DFT results

According to rev-vdW-DF2, WReS$_{4}$ in P-6m2, No. 187 has an atomic volume of 18 Å3/atom.

At the PBE level, Li$_{2}$MgPb in Fm-3m, No. 225 shows a theoretical density of 5.129 g/cm3, a mean distance to the closest neighbouring atom of 2.955 angstrom, a lattice parameter along the a axis of 6.824 angstrom and a mean bond length between the Mg site and its 8 nearest neighbours of 2.955 angstrom. As measured, it has a = 6.822 Å (diffraction).

At the PBEsol level, MgZn$_{2}$O$_{3}$ in C2/m, No. 12 (biaxially strained by -1.5% in the (001) plane) (remark: doubtful) shows a hole effective mass (harmonic mean over directions) of 0.928 m_e.

According to HSE06+D3(BJ), a 2D sheet of ordered Sn$_{0.75}$Ge$_{0.25}$S$_{0.25}$Se$_{1.75}$ (biaxial strain ε$_{∥}$ = +1%) has a computed band gap E$_{g}$ of 1.2 eV.